Calculations on Lu2 Ni1 O4 (space group Cmc2$_{1}$) with r²SCAN+U yield a formation energy of -3.06 eV/atom.
Calculations on W5AuBi (space group P2/m) with DFT-r2SCAN yield a density of 16.85 g/cm³, an energy above competing phases of 71 meV/atom, a cohesive energy of 6.44 eV/atom and a states at Fermi level of 0.42 per eV per atom.
With DFT-r2SCAN, we obtain for the (130) facet of Cu1 Hf1 Pt1 (space group Cmcm) a surface energy of 1.83 J/m2.
With DFT-r2SCAN, we obtain for Ca1 F1 O3 V1 (space group C2/m) a density of 3.10 g/cm³, an energy above competing phases of 55 meV/atom and a cohesive energy of 5.81 eV/atom.
With DFT-r2SCAN, we obtain for Ca1 Si1 Sr1 (space group Pnma) a density of 2.56 g/cm³, an energy above competing phases of 61 meV/atom and a cohesive energy of 3.34 eV/atom.
With DFT-r2SCAN, we obtain for the (210) surface of cubic BAs (space group F-43m) (remark: may be polar) a surface energy of 1.83 J/m2.
With r²SCAN+rVV10, we obtain for ordered Hg$_{0.4}$Cd$_{0.6}$Se (space group Cmc2$_{1}$) a net magnetic moment of 0.00 μB/atom.
Calculations on Ca1 Si2 Sr4 (space group C2/m) with DFT-r2SCAN (remark: the magnetic order is undecided) yield a size of the spin polarisation at Fermi level of 23 %.
With DFT-PBEsol, we obtain for FeRhAl2 (space group P4/mmm) a net magnetic moment of 0.10 μB/atom.
Calculations on Sr2Cu3Co2N3 (space group P42/mmc) with DFT-r2SCAN yield a density of 5.86 g/cm³, an energy above competing phases of 154 meV/atom, a cohesive energy of 4.13 eV/atom and a states at Fermi level of 0.26 per eV per atom.
With DFT-r2SCAN, we obtain for RuSi2O6 (space group P-31m) a volume of 8.7 Å³/atom.
With DFT-r2SCAN, we obtain for Ba3 Ge2 Sn4 (space group C2/m) a bulk modulus of 40 GPa.
With HSEsol, we obtain for Cs1 Li3 S4 Ti1 (space group P$\bar{1}$) a volume of 22.2 Å³/atom.
Calculations on Fe2 O3 Rb2 (space group Cm) with r²SCAN+U yield a formation energy of -1.49 eV/atom.
With r²SCAN+rVV10, we obtain for Li1 N2 O1 Y1 Zr1 (space group Imm2) a volume of 12.7 Å³/atom.
Calculations on LaCuRe2O6 (space group R32) with DFT-HSE06 yield a formation energy of -1.73 eV/atom.
Calculations on BaBiCuF7 (space group Pna21) with DFT-r2SCAN yield a largest atomic moment of 0.75 μB, a magnetisation of 0.00 T and a lead of parallel spins over the best other order of -16 meV per magnetic atom.
Calculations on As1 P1 Sr3 (space group R3c) with DFT-r2SCAN yield a net magnetic moment of 0.00 μB/atom.
With r²SCAN+U, we obtain for LiCuZnMn3O8 (space group P213) a density of 5.14 g/cm³ and an energy above competing phases of -1 meV/atom.
As measured, Ag2 Se1 (P212121) has a volume of 19.86 Å³/atom (290 K, diffraction) and a formation enthalpy of -42.72 kJ/mol, or -0.1476 eV/atom (powder, 298.15 K, EMF of solid-state galvanic cells). Calculations on Ag2 Se1 (space group P1) with the learned potential PET-MAD, at its own relaxed structure and not DFT's yield a volume in a learned potential, at its own relaxed structure of 21.08 Å³ per atom, a formation energy in a learned potential, at its own relaxed structures of -0.082 eV per atom and an energy above rivals in a learned potential, at its own relaxed structures of 49 meV per atom.
With PBEsol+DMFT at 600 K with a fixed double counting, we obtain for CoNi6Ga (space group P4/mmm) a magnetic ions' share of the states at the poorer edge of the gap by DMFT, taken as 0 if there is no gap or a wide band sets it of 0.00 %.
Calculations on Li3 Nb1 O4 (space group P4$_{1}$22) with DFT-r2SCAN yield a calculated least direct gap of 4.41 eV.
Calculations on the (10$\bar{1}$0) facet of Cu4 Mn3 Si1 (space group P$\bar{6}$m2) with DFT-r2SCAN yield a surface energy of 1.37 J/m2.
With r²SCAN+rVV10, we obtain for Ag5 S4 Ti1 (space group Cm) a net magnetic moment of 0.00 μB/atom.
With r²SCAN+U, we obtain for hetaerolite (ZnMn$_{2}$O$_{4}$) a net magnetic moment of 0.00 μB/atom.
With DFT-r2SCAN, we obtain for Ba2 Pt1 Sn1 (space group Cmcm) a density of 7.21 g/cm³, a cohesive energy of 4.01 eV/atom and a states at Fermi level of 0.297 per eV per atom.
Calculations on Mo1 Se6 V2 (space group P6$_{3}$/mmc) with r²SCAN+rVV10 yield a calculated band gap of 0.00 eV.
With DFT-r2SCAN, we obtain for Be1 Si1 Th2 (space group R3m) a volume of 24.1 Å³/atom.
Calculations on Li4 Nb1 O5 (space group P$\bar{1}$) with DFT-HSE06 (remark: the magnetic order is undecided) yield a largest atomic moment of 0.66 μB and a lead of parallel spins over the best other order of 0.0 meV per magnetic atom.
Calculations on Mn2 O4 Zr1 (space group P4$_{1}$22) with r²SCAN+U yield a formation energy of -2.75 eV/atom.
With r²SCAN+DMFT at 600 K with a fixed double counting, paramagnetic, we obtain for Fe2 N2 Nb1 (space group P$\bar{3}$) (double counting: fixed, bands: r2scan, kelvin: 600) a paramagnet's gap by DMFT of 0.0 eV and a largest instantaneous local moment along one axis by DMFT of 2.17 μB.
When K1 Nb1 Se2 (P63/mmc) is measured, the volume is 22.34 Å³/atom (diffraction). Calculations on K1 Nb1 Se2 (space group P6$_{3}$/mmc) with DFT-r2SCAN yield a volume of 22.9 Å³/atom.